Simulation summary

Neutral Oᵢ in Rh₃PtGa₂ in P2/m (24-atom simulation cell) was studied in PBEsol+DMFT, where its largest paramagnetic-state d-shell local moment at long times equals 0.114 μ_B and its maximum instantaneous local moment of a d shell equals 1.256 μ_B. chalcopyrite AgGaSe2 in I-42d was studied in r2SCAN meta-GGA, where its lattice parameter a equals 6.015 Å and its c-axis length equals 11.00 Å. When AgGaSe2 (I-42d) is measured, a = 5.99 Å (298 K). Within DFT (PBEsol), Rh4Cu3Ag2 in Imm2 is found to have a ΔEf of 0.2 eV atom⁻¹. Neutral V_Si (site 3 of 3) in NbSi₇C₈ in P4̄m2 (64-atom simulation cell) was studied in r2SCAN meta-GGA, where its D(E) averaged from about 0.4 eV below to about 0.4 eV above EF equals 0.080 states/eV per atom. Within AM05, S_O (site 4 of 4) in YScTa₂O₈ in C2 (1 of 16 replaced) is found to have a calculated largest gap near EF of 2.920 eV and a calculated energy gap between occupied and unoccupied states of 2.920 eV. Within DFT (PBEsol), MgS (magnesium sulfide) in Cm is found to have a volume per atom of 23 Å³ per atom. Measurements on MgS (Fm-3m) find a volume of 17.61 Å³/atom (diffraction). P_S (site 1 of 8) in BeCdZn₂S₄ in Cm (1 of 16 replaced) was studied in r2SCAN+rVV10 (remark: doubtful: it includes the strain energy of another functional's geometry), where its substitutional energy equals 2.4 eV. Rb3K2CuSb2 in R-3m was studied in DFT-LDA, where its calculated largest gap near EF equals 0.634 eV and its calculated energy gap between occupied and unoccupied states equals 0.634 eV. Within DFT (PBEsol), SrNiCuGa in R3m is found to have a D(E) averaged from about 0.4 eV below to about 0.4 eV above EF of 0.535 states/eV per atom. Within r2SCAN meta-GGA, Ca_Y in YAP (yttrium orthoaluminate) (1 of 8 replaced) (remark: doubtful: the moment doesn't fit the electron count, so bands are partly filled on this k-mesh) is found to have a total spin magnetic moment of the cell of 0.862 μ_B and a maximum spin magnetic moment on a single atom of 0.085 μ_B. Ta₂IrAl₃ in P6₃/mmc was studied in BEEF-vdW, where its volume per atom equals 16 Å³ per atom. Within DFT (PBEsol), Cu substituting for Ni (site 2 of 5) in MnFe5CoNi5 in P4mm (10% Cu) is found to have a lattice parameter a of 2.456 Å, a c-axis length of 21.24 Å, an avg. dopant–NN distance (12 neighbors) of 2.498 Å and a volume change per atom of 0.591 %. the Fe₂CoNi₃ (112̄0) surface in P3̄m1 (6.2 Å slab) was studied in HSEsol (remark: doubtful: the cells may be in different spin or electronic states, so their differences needn't come from the stated change), where its magnetic moment equals 1.8 Bohr magnetons per atom. The (010) surface of Ba6PN2 in C2/m (8.2 Å film) was studied in r2SCAN meta-GGA, where its avg. NN distance rNN equals 2.590 Å, its geometric slab thickness excluding atomic radii equals 6.681 Å and its minimum atomic pair distance r_min equals 2.451 Å. Pb3O4 in P42/mbc was studied in HSE06 hybrid DFT (remark: doubtful: it includes the strain energy of another functional's geometry), where its ΔEf equals -1.0 eV atom⁻¹. In experiments on Pb3O4 (P42/mbc), the formation enthalpy is -171.7 kcal/mol (red lead, 298 K). Within SCAN+rVV10, Ta8B3P in P422 is found to have a D(E) averaged from about 0.4 eV below to about 0.4 eV above EF of 0.410 states/eV per atom.